{"formula": "monoclinic CaBAs", "sg": "C2/m", "xc": "r²SCAN", "lattice parameter a [Å]": 8.369, "unit-cell edge length b [Å]": 3.609, "unit cell dimension c [Å]": 9.052, "ρ_calc [g cm⁻³]": 3.237, "average nearest-neighbor distance [Å]": 2.255, "β angle of the conventional unit cell [°]": 109.2}
{"formula": "NaBiTe2", "sg": "P3m1", "case": "on the lattice of CuBiTe2", "xc": "PBE", "average nearest-neighbor distance [Å]": 2.737, "⟨d⟩ from the Na site to its 4 NNs [Å]": 2.722}
{"formula": "hexagonal NbMoN2", "sg": "P-6m2", "case": "+2% isotropic strain within the (0001) plane", "xc": "SevenNet-0 (machine-learned potential)", "strain-induced change in total energy [meV per atom]": 10.06, "mean in-plane stress σ∥ (positive = tensile) [GPa]": 6.625}
{"formula": "MoGeSi", "sg": "Pnma", "case": "-1.2% biaxial strain in the (001) plane", "xc": "PBE", "N(E) within ~0.4 eV of EF [states/eV per atom]": 0.119}
{"formula": "rhombohedral In2GaAlO6", "sg": "R3", "xc": "rSCAN", "calculated Eg (direct) [eV]": 2.828}
{"formula": "tetragonal Sr3Ga2O5Cl2", "sg": "I4/mmm", "case": "using the Ca3Ga2O5Cl2 cell parameters", "xc": "PBE+D3(BJ)", "average nearest-neighbor distance [Å]": 2.237, "first-shell ⟨d⟩ at the Sr site [Å]": 2.686}
{"formula": "monoclinic Pd2MgNiO4", "sg": "C2/m", "xc": "HSE06", "net magnetic moment μ [μB per atom]": 0.06}
{"formula": "MoSSe", "case": "2D sheet, biaxially strained in plane by +2%", "xc": "GFN1-xTB (tight binding)", "directional harmonic mean hole mass ⟨1/mh*⟩⁻¹ [m_e]": 1.258, "strain-induced change in total energy [meV per atom]": 7.747, "average in-plane stress (tensile positive) [N/m]": 1.879}
{"formula": "B2 PtAl", "sg": "Pm-3m", "xc": "MS2", "K0 [GPa]": 199}
{"formula": "rhombohedral In2Al3P3As2", "sg": "R3m", "xc": "RPBE", "directional harmonic mean hole mass ⟨1/mh*⟩⁻¹ [m_e]": 0.227}
{"formula": "trigonal GeSb4Te7", "xc": "rev-vdW-DF2", "mean atomic volume [Å³ per atom]": 31.6}
{"formula": "CoMnAs2", "sg": "Pmn21", "case": "at 16 GPa", "xc": "PBEsol", "N(E) within ~0.2 eV of EF [states/eV per atom]": 0.742, "near-EF spin polarization [%]": -52.91, "maximum local spin moment [μB]": 0.936}
{"formula": "tetragonal Mg2CdZnSe4", "sg": "P4mm", "xc": "PBEsol", "formation energy [eV per atom]": -0.82}
{"formula": "cubic NbN", "xc": "WC", "remark": "doubtful: it includes the strain energy of another functional's geometry", "total energy with respect to the WC structure type [meV per atom]": 164.7}
{"formula": "tetragonal LaCuOSe", "sg": "P4/nmm", "case": "-1.6% isotropic strain within the (001) plane", "xc": "PBEsol", "strain-induced change in total energy [meV per atom]": 4.659, "mean in-plane stress σ∥ (positive = tensile) [GPa]": -2.632}
{"formula": "trigonal MgCd2ZnO4", "sg": "P3m1", "xc": "r2SCAN+D4", "directional harmonic mean hole mass ⟨1/mh*⟩⁻¹ [m_e]": 0.528}
{"formula": "hexagonal MnNiAl", "sg": "P63/mmc", "xc": "PBE", "net magnetic moment μ [μB per atom]": 1.08}
{"formula": "In2PSb", "sg": "P3m1", "case": "-1.2% biaxial strain in the (10-10) plane", "xc": "PBEsol", "strain-induced change in total energy [meV per atom]": 3.021, "mean in-plane stress σ∥ (positive = tensile) [GPa]": -1.179}
{"formula": "AlAs", "xc": "PBEsol", "calculated energy gap [eV]": 1.35, "observed": "band gap = 2.2 eV (0 K)"}
{"formula": "trigonal GeSi3", "sg": "P3m1", "case": "-1% isotropic strain within the (10-10) plane", "xc": "Tersoff (force field)", "remark": "without LO-TO splitting", "highest Γ-point phonon frequency [cm-1]": 529, "observed": "Si0.75Ge0.25 (diamond-type random alloy, Fd-3m): highest zone-centre phonon = 502 cm⁻¹ (film, 300 K, Raman scattering)"}
{"formula": "monoclinic Nb2WMo", "sg": "P2/m", "xc": "LDA", "remark": "without LO-TO splitting", "highest Γ-point phonon frequency [cm-1]": 268}
{"formula": "tetragonal HgSc2S4", "sg": "P-42m", "xc": "PBE", "θD^el [K]": 186.4}
{"formula": "rhombohedral BiFeO3", "sg": "R3c", "xc": "PBEsol", "directional harmonic mean hole mass ⟨1/mh*⟩⁻¹ [m_e]": 3.083, "maximum local spin moment [μB]": 3.610, "observed": "ordered moment = 3.9 μB (for Fe, give or take 0.2, including the spin that spreads onto neighbouring oxygen, at 5 K, by inelastic neutron scattering, on a single crystal)"}
{"formula": "HgPNI2", "sg": "Amm2", "xc": "GLLB-SC", "calculated energy gap [eV]": 1.77}